monoclinic Ca2HfPbO6 (space group P21/c) by r2SCAN+rVV10 -> calculated smallest direct gap 3.265 eV
trigonal In4P3As(11-20) (space group P3m1), 8.4 Å slab by hybrid DFT (HSE06) -> surface energy per unit area 0.55 J/m2
FeGa (space group R-3m), Ru substituting for Fe (site 1 of 3), 1 in 13 by hybrid DFT (HSE06) -> density of electronic states g(E) within roughly 0.4 eV on either side of the Fermi level 0.295 states/eV per atom, spin polarization ratio near the Fermi energy -37.27 %, maximum local spin moment 3.071 μB
monoclinic ZrSn3S7Se (space group Pm), nanosheet, thickness of 2 layers by HSE06+D3 -> electron effective mass 0.34 m_0
tetragonal La2Pt4Al3Si (space group P-4m2) by DFT-PBEsol -> density of electronic states g(E) within roughly 0.4 eV on either side of the Fermi level 0.609 states/eV per atom
cubic TiRuRhIn(110) (space group F-43m), 8.8 Å slab by DFT-PBEsol -> calculated energy band gap 0.00 eV
orthorhombic HfZr3Mo2Si4 (space group Amm2) by DFT (r2SCAN) -> average distance from Zr to its 6 nearest neighbors 2.750 Å
KMnSbI6 (space group P312), (11-20) surface, 3.8 Å film by DFT (r2SCAN) -> net spin moment 0.56 μB per atom
trigonal Ge2As2Te5 (space group P-3m1) by r2SCAN+rVV10 -> a-axis lattice constant 4.116 Å, cell length c 16.84 Å; vs expt.: a = 4.084, c = 17.01 Å (trigonal)
trigonal GeBi4Se7 (space group P-3m1), Br_Se defect (site 1 of 4), substitution level 1/21 by hybrid DFT (HSE06) (remark: doubtful: it includes the strain energy of another functional's geometry) -> substitution energy E_sub 0.40 eV
AgCN4H4 (space group P-1), Cd substituting for Ag, 1 in 4 by r2SCAN+D3(BJ)-ATM -> M_tot per cell 1 μB, maximum local spin moment 0.161 μB
chalcopyrite ZnSiAs2 (space group I-42d) by B3PW91 -> calculated maximum bandgap in the neighbourhood of the Fermi energy 2.213 eV, calculated occupied-unoccupied gap 2.213 eV; vs expt.: band gap = 1.7 eV
orthorhombic HfW2MoSi7As (space group Amm2), closely spaced dopants by DFT (r2SCAN) (remark: doubtful: the reference from which the result counts may be unsound) -> pair binding energy (negative = bound) 0.019 eV
orthorhombic Au5Ag6Cu(001) (space group Immm), 18.1 Å slab by DFT-PBEsol -> density of electronic states g(E) within roughly 0.2 eV on either side of the Fermi level 0.276 states/eV per atom
Ge2SnF8, neutral Sn-on-Ge antisite in a sheet, 33-atom cell by hybrid DFT (HSE06) (remark: doubtful) -> valence band maximum below the vacuum level 7.66 eV
cubic AgAl(001) (space group Fd-3m), 4.0 Å slab by DFT (LDA) (remark: doubtful: the k-mesh, or the interpolation on it, may be too coarse) -> density of electronic states g(E) within roughly 0.2 eV on either side of the Fermi level 0.449 states/eV per atom
wurtzite-derived Zn2PN3, Co_P defect, substitution level 1/6 by hybrid DFT (HSE06) -> calculated maximum bandgap in the neighbourhood of the Fermi energy 1.894 eV, calculated occupied-unoccupied gap 1.894 eV; vs expt.: undoped Zn2PN3 (Cmc21): band gap = 3.7 eV (powder, diffuse reflectance)
orthorhombic Ca10PbSb5 (space group Amm2), dopant pair: middle by hybrid DFT (HSE06) (remark: doubtful: it includes the strain energy of another functional's geometry) -> pair binding energy (negative = bound) -0.033 eV
Y6Al2N (space group Fm-3m) by PET-MAD-S 1.6 (machine-learned potential) -> polycrystalline shear modulus in the Voigt-Reuss-Hill approximation 39.68 GPa, polycrystalline Young's modulus (Hill) 99.23 GPa, elastic constant C11 103.7 GPa, elastic constant C12 47.55 GPa, elastic constant C44 50.00 GPa, Hill-averaged Poisson ratio 0.251
W2TiVO8 (space group P2/m), neutral O vacancy (next to 2 V and 1 W), 24-atom cell by DFT (r2SCAN) (remark: not the ground state) -> density of electronic states g(E) within roughly 0.4 eV on either side of the Fermi level 0.330 states/eV per atom, spin polarization ratio near the Fermi energy 27.29 %, M_tot per cell 5.969 μB, maximum local spin moment 1.809 μB
orthorhombic CaLaSi2(001) (space group Cmcm), 13.1 Å slab by hybrid DFT (HSE06) -> density of electronic states g(E) within roughly 0.2 eV on either side of the Fermi level 0.355 states/eV per atom
triclinic ScSe2 (space group P-1), nanosheet, thickness of 2 layers by DFT (r2SCAN) -> electron affinity χ 4.63 eV
tetragonal BaCaPt(101) (space group P4/nmm), 12.2 Å slab by WC (remark: doubtful: it includes the strain energy of another functional's geometry) -> surface energy per unit area 0.69 J/m2
rhombohedral InAl3P3Sb(11-20) (space group R3m), 4.1 Å slab by hybrid DFT (HSE06) -> electron affinity χ 3.46 eV
Hg7ZnAsTe7 (space group P1), close pair by hybrid DFT (HSE06) (remark: doubtful: it includes the strain energy of another functional's geometry) -> pair binding energy (negative = bound) -0.016 eV
rhombohedral Cd6HgSe7 (space group R3m), Hg_Cd⁰ defect (site 3 of 6), 42 atoms per supercell, pure elements as reference by r2SCAN+SOC (remark: doubtful: it includes the strain energy of another functional's geometry) -> formation energy 0.99 eV
trigonal HfTiN2 (space group P-3m1), Ta_Hf defect (site 2 of 2), with 11.1% tantalum by LDA (VWN) -> density of electronic states g(E) within roughly 0.4 eV on either side of the Fermi level 0.377 states/eV per atom
HgSiO3 (space group R-3c) by hybrid DFT (HSE06) -> formation energy -1.49 eV per atom
rhombohedral HfTaNb2C4(11-20) (space group R3m), 6.3 Å slab by hybrid DFT (HSE06) -> calculated energy band gap 0.00 eV
monoclinic Mo2S2SeTe (space group Cm), nanosheet, 1 layer thick by DFT (LDA) (remark: doubtful) -> hole effective mass (harmonic mean over directions) 1.212 m_0
tetragonal MgLaPd2Zn (space group I-4m2) by DFT-PBEsol -> density of electronic states g(E) within roughly 0.4 eV on either side of the Fermi level 0.494 states/eV per atom
tetragonal UOTe (space group P4/nmm), Cl_O defect, substitution level 1/8 by rVV10+U -> M_tot per cell 17.25 μB, maximum local spin moment 1.885 μB